Computed values

When Nb2HfN3 (space group #164) (with the lattice vectors of TiNb2N3) is calculated with DFT-PBEsol, the mean NN distance is 2.161 Å and the ⟨dNN⟩ (Hf site, 6-fold coordination) is 2.164 Å.
When PtTiSi2 (space group #51) is calculated with r2SCAN+rVV10, the density of states within about 0.4 eV of the Fermi energy is 0.512 states/eV per atom.
As measured, NaNbO3 (Pbcm) has a volume of 11.88 Å³/atom (diffraction). When T1-phase sodium niobate is calculated with DFT-r2SCAN, the average volume per atom is 11.8 Å³ per atom.
We ran MACE-MPA-0 (machine-learned potential) on AgLi2P (space group #194) (at p = 1.5 GPa) and found that its average volume per atom is 15.4 Å³ per atom.
When Co8MoNb2Ta (space group #160) ((0001) in-plane biaxial strain of -2%) is calculated with DFT-PBEsol, the density of states within about 0.4 eV of the Fermi energy is 1.482 states/eV per atom, the elastic strain energy is 17.13 meV atom⁻¹ and the half-trace of the in-plane stress tensor (compression negative) is -11.07 GPa.
We ran DFT-PBE on ordered Hf0.5Zr0.25Ti0.25O2 (space group #3) (-0.8% axial strain in the [001] direction) (remark: doubtful) and found that its mh* (harmonic average over directions) is 2.850 m_0.
When unstrained Ti (P63/mmc) is measured, the volume is 17.64 Å³/atom (diffraction). We ran GFN1-xTB (tight binding) on Ti (space group P6/mmm) (+1% biaxial strain in the (10-10) plane) and found that its average volume per atom is 18.4 Å³ per atom.
When CrHfSb2 (space group #164) is calculated with DFT-PBEsol, the cell parameter a is 3.993 Å, the unit-cell edge length c is 6.264 Å, the density is 9.099 g/cm3, the mean NN distance is 2.739 Å, the d_min(Hf–first shell) is 2.896 Å and the longest center-to-vertex distance in the Hf coordination polyhedron is 3.132 Å.
We ran PET-OMAD-S (machine-learned potential) on PbK2ClF6 (space group #225) and found that its average volume per atom is 21.1 Å³ per atom.
When Fe3Co4Ni2Si3 (space group P-3m1) is calculated with MACE-MPA-0 (machine-learned potential), the average volume per atom is 11.2 Å³ per atom.
When ordered Mg0.875Zn0.125Se (space group #65) is calculated with DFT-r2SCAN, the formation energy is -1.34 eV/atom.
We ran PET-MAD-S 1.6 (machine-learned potential) on Cs2GeCl6 (cesium hexachlorogermanate) (space group #225) ((001) in-plane biaxial strain of -2.25%) and found that its lowest zone-center optical phonon frequency (negative if imaginary) is 60.29 cm^-1.
We ran PBE+D3(BJ) on WTaSe2Te2 (space group #156) ((0001) in-plane biaxial strain of +1.5%) (remark: doubtful) and found that its density of states within about 0.4 eV of the Fermi energy is 0.441 states/eV per atom.
We ran rSCAN on SnZrO4 (space group #30) (with the lattice vectors of TiSnO4) and found that its mh* (harmonic average over directions) is 2.134 m_0.
When WP (tungsten phosphide) (space group #187) (+3% (0001) biaxial strain, out-of-plane dimension fixed) is calculated with DFT-PBEsol, the lowest zone-center optical phonon frequency (negative if imaginary) is 356.8 cm^-1.
We ran DFT-PBEsol on Ba2LaCu3O7 (space group Pmmm) (+1.6% biaxial strain in the (001) plane) and found that its elastic strain energy is 5.312 meV atom⁻¹ and its half-trace of the in-plane stress tensor (compression negative) is 4.115 GPa.
When ScAlO3 (space group I4/mcm) is calculated with MACE-MPA-0+D3(BJ) (machine-learned potential) (remark: without LO-TO splitting), the top zone-centre optical mode is 907 cm^-1.
We ran DFT (LDA) on SnZnO2 (space group #99) and found that its calculated band gap Eg is 1.41 eV.
When TiScN2 (space group #59) (-2% axial strain in the [010] direction) is calculated with DFT (LDA), the density of states within about 0.2 eV of the Fermi energy is 0.291 states/eV per atom.
When SnGe (space group P63mc) is calculated with DFT-PBEsol, the formation energy is 0.04 eV/atom.
We ran DFT-PBE on Sn6SiO8 (space group P63mc) (+0.5% uniaxial strain along [0001]) and found that its elastic strain energy is 0.028 meV atom⁻¹ and its σ (uniaxial, tension positive) is 0.297 GPa.
We ran PET-OMat-S (machine-learned potential) on Zn17La2 (space group #166) (+0.75% axial strain in the [1-100] direction) and found that its elastic strain energy is 0.319 meV atom⁻¹ and its σ (uniaxial, tension positive) is 0.792 GPa.
When Li2AuSn (space group F-43m) is calculated with PBEsol+D3(BJ), the density of states within about 0.2 eV of the Fermi energy is 0.237 states/eV per atom and the avg. Fermi velocity vF is 10.95 10⁵ m/s.
When tetragonal tin monophosphide is calculated with DFT-PBE, the density of states within about 0.2 eV of the Fermi energy is 0.262 states/eV per atom and the avg. Fermi velocity vF is 13.02 10⁵ m/s.